Calculated properties

When Rb2H(OH) in Cm is calculated with HSE06, the calculated bandgap is 4.78 eV.

We ran r2SCAN+rVV10 on Ga2Se3 in R3m and found that its average electron effective mass is 0.30 m₀.

When K2CuBi in Cmcm is calculated with HSE06, the calculated minimum direct band gap is 1.62 eV.

When K2SnGeH6 in P21/m is calculated with r2SCAN+rVV10, the volume is 17.0 Å3/atom.

We ran r2SCAN+D4 on BrF3 in P2_12_12_1 and found that its volume is 16.8 Å3/atom. Experiment gives BrF3 (Cmc21) a volume of 16.07 Å³/atom (diffraction).

We ran r2SCAN, from the optical spectrum on Sc2PdPt in Amm2 and found that its plasma frequency of the conduction electrons is 4.61 eV.

When CaMn2As2 in P-3m1 (double counting: following, kelvin: 600) is calculated with PBEsol+DMFT at 600 K, paramagnetic, the PM-state E_gap (DMFT) is 1.2 eV, the largest persistent on-site moment along one axis in the paramagnetic DMFT solution is 4.6 μ_B and the largest instantaneous local magnetic moment along one axis from DMFT is 4.66 μ_B.

We ran r2SCAN on Hf2SnB2 in P-6m2 and found that its r2SCAN resistivity of a square wire of width 8 nm at 300 K is 22.4 μΩ·cm.

When Sn2TeBr2 in P-3m1 is calculated with r2SCAN, of the electrons alone, at long wavelengths, the birefringence magnitude is 0.904 and the refractive index (RI) is 3.086.

We ran r2SCAN on (HF)(NF3) in Cmc21 and found that its formation enthalpy is -0.89 eV/atom.

When Li3V2(PO4)3 in R-3 is calculated with r2SCAN+U, the formation enthalpy is -2.60 eV/atom.

When BiSb3O6 in P-1 is calculated with r2SCAN+rVV10, the min. optical phonon freq. (Γ point) is 31 1/cm and the wavenumber of the highest vibrational mode at the Brillouin zone center with TO–LO splitting is 696 1/cm.

We ran r2SCAN+rVV10 on Pb3Te2Se in P-3m1 and found that its frequency of the lowest-lying optical mode is 36 1/cm and its wavenumber of the highest vibrational mode at the Brillouin zone center with TO–LO splitting is 138 1/cm.

We ran r2SCAN, for the best-conducting or the mean polarisation on SrPt3P in P4/nmm (remark: above a zero of ε1 at 0.59 eV that is too damped to count) and found that its energy of the lowest-lying plasmon mode for the most conducting or the mean polarization is 13.89 eV.

When Hg2Cd in P6/mmm (wavelength: 708, thickness: 10) is calculated with r2SCAN, the minimum plasma energy over polarizations is 6.32 eV, the 708 nm reflectivity is 57 %, the quasi-static Q_LSPR (−ε1/ε2) at 708 nm is 0.57, the L* is 86, the a* is -4 and the b* component in CIE L*a*b* color space is -4.

We ran r2SCAN+rVV10 on HgIn2SiTe4 in I-42m and found that its D_calc is 6.58 g cm⁻³, its energy above the lowest-energy combination of other phases is 168 meV atom⁻¹ and its energy of cohesion is 2.77 eV/atom.